Computed values

Experiment gives CaB2O4 (orthorhombic, Pbcn) a density of 2.7 g/cm³. When calcium metaborate-I (without spin polarization) is calculated with hybrid DFT (HSE06), the calculated minimum direct band gap is 7.20 eV and the mass density is 2.67 g/cm³.

When GaO3Si [C2/c] is calculated with hybrid DFT (HSE06), the calculated minimum direct band gap is 4.27 eV.

We ran DFT (r2SCAN) on Ag2ZnSnTe4 [I-4] and found that its calculated minimum direct band gap is 0.42 eV.

We ran hybrid DFT (HSE06) on Al4CdSSb4 [R3m] and found that its calculated minimum direct band gap is 1.35 eV, its calculated SOC-corrected band gap is 1.13 eV, its mass density is 4.29 g/cm³ and its formation energy with respect to competing phases is 7 meV/atom.

When MgZnSeS [P3m1] is calculated with hybrid DFT (HSE06), the calculated minimum direct band gap is 3.05 eV, the calculated SOC-corrected band gap is 2.92 eV, the mass density is 3.62 g/cm³ and the formation energy with respect to competing phases is 19 meV/atom.

When Ge2MgO5 [Pbam] is calculated with hybrid DFT (HSE06), the calculated minimum direct band gap is 4.81 eV.

When In2Se6Zn3 [R3] is calculated with hybrid DFT (HSE06), the calculated minimum direct band gap is 1.86 eV and the calculated SOC-corrected band gap is 1.76 eV.

In the lab, RuP4 (r, CdP4 type, P21/c) shows a band gap of 0.38 eV (powder, 300 to 500 K, thermal gap, twice the resistivity activation energy, resistivity vs temperature). When RuP4 [P21/c] is calculated with hybrid DFT (HSE06), the calculated minimum direct band gap is 1.63 eV.

As measured, Fe2TiO5 (alloy, Cmcm) has a smallest direct gap of 2.16 eV (diffuse reflectance). When iron(III) titanate (Fe2TiO5) [Cmcm] is calculated with hybrid DFT (HSE06), the calculated minimum direct band gap is 3.54 eV.

When Mg2HgZn2Se5 [I-4m2] is calculated with hybrid DFT (HSE06), the calculated minimum direct band gap is 1.85 eV, the calculated SOC-corrected band gap is 1.74 eV, the mass density is 5.02 g/cm³ and the formation energy with respect to competing phases is 15 meV/atom.

Experimentally, CuFSSr (P4/nmm) has a band gap of 3.1 eV. When CuFSSr [P4/nmm] is calculated with hybrid DFT (HSE06), the calculated minimum direct band gap is 2.96 eV.

When K2NaMnO4 [P21/m] is calculated with r2SCAN+U, the calculated minimum direct band gap is 2.19 eV.

When B6Cd4O13 [I-43m] is calculated with hybrid DFT (HSE06), the calculated minimum direct band gap is 4.35 eV and the calculated SOC-corrected band gap is 4.23 eV.

Measurements on InTe (I4/mcm) find a density of 6.29 g/cm³ (298 K). Measurements on InTe (tetragonal TlSe-type, I4/mcm) find a band gap of 0.4 eV (77 K, scanning tunnelling spectroscopy). When indium(II) telluride (InTe) [R3m] is calculated with HSE06+D3, the calculated minimum direct band gap is 1.00 eV, the calculated SOC-corrected band gap is 0.76 eV, the mass density is 5.94 g/cm³ and the formation energy with respect to competing phases is -21 meV/atom.

In experiments on Li2W2O7 (P-1), the band gap is 4.03 eV (powder, UV-Vis diffuse reflectance). We ran hybrid DFT (HSE06) on lithium ditungstate (Li2W2O7) [P-1] and found that its calculated minimum direct band gap is 5.30 eV, its calculated SOC-corrected band gap is 5.20 eV, its mass density is 5.98 g/cm³ and its formation energy with respect to competing phases is 7 meV/atom.

When Dy2GeBr2 [P-3m1] is calculated with hybrid DFT (HSE06) (remark: 4f levels left out), the calculated minimum direct band gap is 0.88 eV and the calculated SOC-corrected band gap is 0.37 eV.